We ran DFT (PBEsol) on Zn2SeTe (Pmmn) (remark: without LO-TO splitting) and found that its highest phonon wavenumber at q = 0 (without LO–TO splitting) is 157 cm-1.
When Lu3Zr (Pm-3m) is calculated with DFT (PBEsol) (remark: without LO-TO splitting), the highest phonon wavenumber at q = 0 (without LO–TO splitting) is 133 cm-1.
When TaIrAl (P-62m) is calculated with SevenNet-0 (machine-learned potential) (remark: without LO-TO splitting), the highest phonon wavenumber at q = 0 (without LO–TO splitting) is 292 cm-1.
We ran DFT (PBEsol) on Al3ScInN5 (R3m, no. 160) (remark: without LO-TO splitting) and found that its highest phonon wavenumber at q = 0 (without LO–TO splitting) is 805 cm-1.
When CrVNb4C2N4 (Cm, no. 8) ((100) biaxial strain, ε = +1.5%) is calculated with PET-OMAD-S (machine-learned potential) (remark: without LO-TO splitting), the highest phonon wavenumber at q = 0 (without LO–TO splitting) is 648 cm-1.
Measurements on MgWO4 (P2/c) find a highest zone-centre phonon of 916.8 cm⁻¹ (wolframite, highest Raman-active mode (Ag); infrared modes not listed, Raman spectroscopy). When wolframite-type magnesium tungstate (P2/c, no. 13) is calculated with DFT (r2SCAN) (remark: without LO-TO splitting), the highest phonon wavenumber at q = 0 (without LO–TO splitting) is 921 cm-1.
When Fr6Se2IBr (P-6m2, no. 187) ((0001) biaxial strain, ε = +2%) is calculated with DFT (PBEsol) (remark: without LO-TO splitting), the highest phonon wavenumber at q = 0 (without LO–TO splitting) is 138 cm-1.
In the lab, NiNb2O6 (columbite, orthorhombic, Pbcn) shows a highest zone-centre phonon of 882 cm⁻¹ (powder, 300 K, micro-Raman). We ran DFT (r2SCAN) on nickel niobate (NiNb2O6) (C2/m, no. 12) (remark: without LO-TO splitting) and found that its highest phonon wavenumber at q = 0 (without LO–TO splitting) is 854 cm-1.
When ZnHgSe2 (I-42d, no. 122) (pressure: 4.5 GPa) is calculated with DFT (LDA) (remark: without LO-TO splitting), the highest phonon wavenumber at q = 0 (without LO–TO splitting) is 275 cm-1.
When BaMg2As2 (Fddd) is calculated with DFT (r2SCAN) (remark: without LO-TO splitting), the highest phonon wavenumber at q = 0 (without LO–TO splitting) is 321 cm-1.
When GaIr (P63/mmc, no. 194) is calculated with hybrid DFT (HSE06) (remark: without LO-TO splitting), the highest phonon wavenumber at q = 0 (without LO–TO splitting) is 331 cm-1.
We ran DFT (r2SCAN) on ScKS2 (R-3m, no. 166) (remark: without LO-TO splitting) and found that its highest phonon wavenumber at q = 0 (without LO–TO splitting) is 336 cm-1.
When PdCaO3 (P6322, no. 182) is calculated with DFT (r2SCAN) (remark: without LO-TO splitting), the highest phonon wavenumber at q = 0 (without LO–TO splitting) is 617 cm-1.
When PbHgS2 (P-4m2, no. 115) (pressure: 0.5 GPa) is calculated with rVV10 (remark: without LO-TO splitting), the highest phonon wavenumber at q = 0 (without LO–TO splitting) is 243 cm-1.
We ran PET-OMAD-S+D3(BJ) (machine-learned potential) on GaIn5Se3S3 (P3m1, no. 156) ((0001) biaxial strain, ε = +1.5%) (remark: without LO-TO splitting) and found that its highest phonon wavenumber at q = 0 (without LO–TO splitting) is 280 cm-1.
In experiments on unstrained Ni2SiO4 (Fd-3m), the highest zone-centre phonon is 848 cm⁻¹ (Raman). We ran hybrid DFT (HSE06) on Ni2SiO4 (Fd-3m) (+3% biaxial strain in the (111) plane) (remark: without LO-TO splitting) and found that its highest phonon wavenumber at q = 0 (without LO–TO splitting) is 822 cm-1.
We ran WC on ZnMg4Se5 (I4/m, no. 87) (remark: without LO-TO splitting) and found that its highest phonon wavenumber at q = 0 (without LO–TO splitting) is 241 cm-1.
We ran DFT (r2SCAN) on SnAuY (P63mc, no. 186) (remark: without LO-TO splitting) and found that its highest phonon wavenumber at q = 0 (without LO–TO splitting) is 182 cm-1.
When Zn2Au2Pd (R-3m, no. 166) is calculated with DFT (r2SCAN) (remark: without LO-TO splitting), the highest phonon wavenumber at q = 0 (without LO–TO splitting) is 179 cm-1.
We ran DFT (r2SCAN) on RuRhZnSn (F-43m) (remark: without LO-TO splitting) and found that its highest phonon wavenumber at q = 0 (without LO–TO splitting) is 209 cm-1.
We ran SevenNet-l3i5 (machine-learned potential) on CuAgLi (Imm2, no. 44) (remark: without LO-TO splitting) and found that its highest phonon wavenumber at q = 0 (without LO–TO splitting) is 352 cm-1.
We ran DFT (r2SCAN) on HfHgCl6 (R-3, no. 148) (ε_[0001] = +3%, uniaxial) (remark: without LO-TO splitting) and found that its highest phonon wavenumber at q = 0 (without LO–TO splitting) is 337 cm-1.
When AlKCs2Cl6 (Fm-3m, no. 225) is calculated with DFT (PBEsol) (remark: without LO-TO splitting), the highest phonon wavenumber at q = 0 (without LO–TO splitting) is 346 cm-1.
When MoTaSi2 (Pmm2, no. 25) is calculated with PET-MAD-S 1.6 (machine-learned potential) (remark: doubtful: it relaxed to a cell whose proportions differ from the given one's by over 8%; without LO-TO splitting), the highest phonon wavenumber at q = 0 (without LO–TO splitting) is 412 cm-1.